First-principles data

Task: estimate the DFT (LDA) result for Pb₄Si₃C (space group P3m1, #156).
Answer: atomic volume 24.9 Å³/atom

Q: What does DFT-PBEsol give for GaAgSe₂O₈ (space group C2/m, #12)?
A: The atomic volume is 13.5 Å³/atom.

Q: What does optB88-vdW give for GaInSc₂N₄ (space group P3m1, #156) (-0.8% [0001] uniaxial strain)?
A: The atomic volume is 14.1 Å³/atom.

Q: What does DFT-r2SCAN give for InNa₂SbIBr₅ (space group P1, #1)?
A: The atomic volume is 34.7 Å³/atom.

Task: estimate the DFT-HSE06 result for NiCuW₂ (space group Pmm2, #25).
Answer: atomic volume 13.4 Å³/atom

Task: estimate the DFT-PBEsol result for AlHgAsSe (space group R3m, #160).
Answer: atomic volume 25.4 Å³/atom

Task: estimate the rev-vdW-DF2 result for palladium dioxide (PdO₂) (space group P6₃mc, #186).
Answer: atomic volume 11.6 Å³/atom

Task: estimate the DFT (LDA) result for AlAgRu₄Mo₂ (space group R3̄m, #166).
Answer: atomic volume 14.0 Å³/atom

Task: estimate the r2SCAN+SOC result for Cs₂GeF₄Br₂ (space group I4/mmm, #139).
Answer: atomic volume 28.9 Å³/atom

Q: What does DFT-PBEsol give for Nb₄Se₃S (space group P6̄m2, #187) (pressurized to 15 GPa)?
A: The atomic volume is 15.6 Å³/atom.

Q: What does MACE-MPA-0 (machine-learned potential) give for ZrBaAsPO₈ (space group Cm, #8)?
A: The atomic volume is 16.3 Å³/atom.

Q: What does DFT-PBEsol give for Mg₂BeO₃ (space group Imm2, #44)?
A: The atomic volume is 10.1 Å³/atom.

Task: estimate the DFT-HSE06 result for InB₂P₃ (space group P3m1, #156).
Answer: atomic volume 15.8 Å³/atom

Q: What does DFT-HSE06 give for LaMn2Si2 (space group I4/mmm) (remark: doubtful)?
A: The atomic volume is 19.6 Å³/atom.
Experiment gives LaMn2Si2 (I4/mmm) a volume of 17.96 Å³/atom (diffraction).

Task: estimate the DFT-PBEsol result for TaK₃Se₃S (space group Cm, #8).
Answer: atomic volume 31.8 Å³/atom

Q: What does OFR2 give for bcc gold?
A: The atomic volume is 17.2 Å³/atom.
In experiments on Au (Fm-3m), the volume is 16.88 Å³/atom (293 K, diffraction).